Simulation summary

Compound	Space group	System	measured	Method	Remark	Result
Ga2AlBAs4	P3m1	on the lattice of Ga2AlBP4	-	PET-OMat-S (machine-learned potential)	-	minimum optical phonon frequency ω_min at the Γ point (imaginary modes negative) 16.10 cm^-1
FeSbV	P6₃/mmc	-	-	DFT-LDA	doubtful	ΔEf 0.0 eV per atom
BaO₃Si	R3̄m	(112̄0) biaxial strain, ε = +2.4%	-	r2SCAN meta-GGA	-	strain energy per atom 14.20 meV per atom; mean biaxial stress (tension positive) 7.645 GPa
Mg₂NiZn	Fm3̄m	-	-	MS2	-	mean atomic volume 15 Å3/atom
GeSi₉	I4̄	-	-	WC	-	mean atomic volume 21 Å3/atom
FrInTe₂	P6₃/mmc	-	-	MS1	-	effective mass of electrons 0.31 m_e
rhombohedral Al₄C₃	-	-	volume = 11.42 Å³/atom (diffraction)	PBEsol0	-	mean atomic volume 11 Å3/atom
NbWRhCu	Pmm2	-	-	DFT (PBEsol)	-	mean atomic volume 14 Å3/atom
In2PbBr2I2	C2/m	-	-	r2SCAN meta-GGA	-	shortest Pb–X distance (X in the first shell) 3.053 Å; largest Pb–ligand distance in the first coordination shell 3.234 Å
AlNb₈	Fmmm	-	-	GFN1-xTB (tight binding)	-	mean atomic volume 18 Å3/atom
Al₂N₄ScY	C2/m	-	-	MACE-MPA-0 (machine-learned potential)	-	ΔEf -1.4 eV per atom
AsGa₅P₂Sb₂	R3m	-	-	HSE06 hybrid DFT	-	computed Eg 0.3 eV